Calculated properties

BiCl$_{3}$ (Cmc2$_{1}$) by HSE06+D3 -> energy of formation -1.12 eV per atom [experimental value: BiCl3 (phase not stated): formation enthalpy = -379.1 kJ/mol (298 K)]
Bi4Si3O12 (I-43d) by r2SCAN meta-GGA -> volume 14.4 Å³ per atom [experimental value: volume = 14.28 Å³/atom (diffraction)]
rutile-type F$_{2}$Ni by r2SCAN meta-GGA -> volume 11.1 Å³ per atom [experimental value: volume = 11.12 Å³/atom (diffraction)]
Er$_{2}$Pt (Pnma) by r2SCAN meta-GGA -> density 12.24 g/cm³, states at Fermi level 0.84 per eV per atom
Ni4NdCa2 (R-3m, No. 166) by r2SCAN meta-GGA -> density 4.94 g/cm³, energy above competing phases 2 meV/atom, states at Fermi level 0.59 per eV per atom
BrEu$_{3}$O$_{4}$ (P4/mmm) by a learned potential, on slabs that it relaxed and DFT didn't -> mean surface energy of the equilibrium shape, from slabs that a learned potential relaxed and DFT didn't 0.62 J/m², share of the equilibrium shape on its main form of face, from slabs that a learned potential relaxed and DFT didn't 49 %, flatness of the equilibrium shape, from slabs that a learned potential relaxed and DFT didn't 2.42, elongation of the equilibrium shape, from slabs that a learned potential relaxed and DFT didn't 1, sphericity of the equilibrium shape, from slabs that a learned potential relaxed and DFT didn't 0.81
Cl$_{3}$K (Pa-3) by r2SCAN+rVV10 -> density 2.15 g/cm³, cohesive energy 2.48 eV/atom
⅔ CN + ⅓ Sb on the Si face of 3C-SiC(111) at +2.5% strain by VASP (PBE) (remark: counted from the hydrogen-terminated face) -> added surface stress -5.18 N/m
P$_{2}$Rh$_{2}$Tl (001) surface (I4/mmm) by r2SCAN+rVV10 -> work function 3.44 eV
ClS$_{3}$W (P-1) by HSE06 hybrid DFT -> computed least direct gap 1.53 eV
ThOSe (P4/nmm), (100) surface by PET-MAD, on structures that it relaxed and DFT didn't (remark: on (100), nearest to Se and Th) -> barrier to splitting adsorbed H2O by a learned potential, which relaxed the structures 0.46 eV, transition-state energy for splitting H2O by a learned potential, which relaxed the structures -0.92 eV, energy of H2O's fragments side by side by a learned potential, which relaxed the structures -1.66 eV
Li2CdCl4 (Cmmm) by evGW0 from r2SCAN -> least direct gap by evGW0 7.07 eV
BaCaH$_{6}$Li$_{2}$ (I-42m) by HSE06 hybrid DFT -> computed least direct gap 2.99 eV
TaNbC2 (R-3m) by r2SCAN meta-GGA -> computed band gap 0.00 eV
Br$_{2}$OSn (001) surface (C2/m) by r2SCAN+rVV10 -> surface energy 0.12 J/m²
KNO$_{2}$ (100) surface (Imm2) by r2SCAN+rVV10 -> surface energy 0.24 J/m²